Within r²SCAN, a neutral Ta vacancy in Al2TaNbO8 (Pnc2) (48-atom cell) is found to have a mean outward shift of the defect site's first shell of neighbours of 0.144 Å and a largest shift of a host atom of 0.326 Å.
Within WC, the face-centered cubic palladium(001) surface (21.3 Å film) is found to have a density of states within about 0.2 eV of the Fermi level of 2.165 states/eV per atom.
Within PBE+SOC, the (001) facet of cubic yttrium phosphide (YP) (Fm-3m) (11.2 Å film) is found to have a work function of 4.0 eV.
rhombohedral RuRh intermetallic (R-3m) was studied in GGA-PBE (remark: doubtful: it includes the strain energy of another functional's geometry), where its energy of formation equals 0.1 eV per atom.
Within GGA-PBEsol, a neutral N-on-Al antisite defect in rhombohedral ordered Sc0.5Al0.5N (R-3m) (28-atom cell, from the pure elements) is found to have a defect formation energy of 8.3 eV.
The (10-10) surface of TaN (P-62m) (12.0 Å film) was studied in AM05, where its work function equals 3.9 eV. When TaN (phase not stated) is measured, the work function is 4.3 eV (film, approximate, gate metal).
A neutral Sb-on-La antisite defect in rhombohedral Ba2 La1 O6 Sb1 (R-3) (40-atom cell, from the pure elements) was studied in GGA-PBEsol, where its defect formation energy equals 5.9 eV.
orthorhombic ordered Sc0.6In0.2Al0.2N (Imm2) was studied in GGA-PBEsol, where its volume equals 11 Å³ per atom.
A sheet of Al2TeSe (R3m) (3 layers) was studied in HSE03, where its theoretical band gap equals 1.6 eV.
A Cl substitutional on Se (next to 3 Mo) in hexagonal ordered W0.5Mo0.5Se2 (P-6m2) (25% Cl) was studied in GGA-PBE, where its theoretical widest gap near the Fermi level equals 0.222 eV and its theoretical gap between filled and empty levels equals 0.000 eV. Experiment gives W0.5Mo0.5Se2 (monolayer, P63/mmc) an optical gap of 1.63 eV (monolayer, 12 K, photoluminescence).
monoclinic Hg4 O8 S1 Te1 (P2) was studied in r2SCAN+D3(BJ), where its volume equals 18 Å³ per atom.
the trigonal Ge2 Se3 Sn1(11-20) surface (P3m1) (4.0 Å film) was studied in AM05 (remark: doubtful: it includes the strain energy of another functional's geometry), where its surface energy equals 0.2 J/m².
Within HSEsol, the trigonal ordered Hg0.5Zn0.5S0.5Se0.5(11-20) surface (P3m1) (8.0 Å film) is found to have an electron affinity of 4.1 eV.
A F substitutional on O in hexagonal titanium dioxide (TiO2) (P6_422) (5.56% F) was studied in GGA-PBEsol, where its theoretical widest gap near the Fermi level equals 3.405 eV and its theoretical gap between filled and empty levels equals 0.000 eV. Experiment gives TiO2 (TiO2(B)) a band gap of 3.0 eV (n-type).
Within HSE06@PBE, the wurtzite boron nitride(11-20) surface (7.7 Å film) is found to have an ionization potential of 7.5 eV.
Within RPBE+D3, a sheet of In2SeS (R3m) (1 layer) (remark: doubtful) is found to have an electron affinity of 4.4 eV.